DFT results

## Mg2Ge3O6(OH)4 in P1, pH: 13
a Pourbaix diagram (r2SCAN, with tabulated energies of ions and oxides) results
driving force to decompose in water at pH 13 and 1.23 V: 0.04 eV per atom
share of its atoms other than O and H that dissolve or leave as gas at pH 13 and 1.23 V: 33 %
volume of the solids with oxygen that it turns into at pH 13 and 1.23 V, over its own: 0.8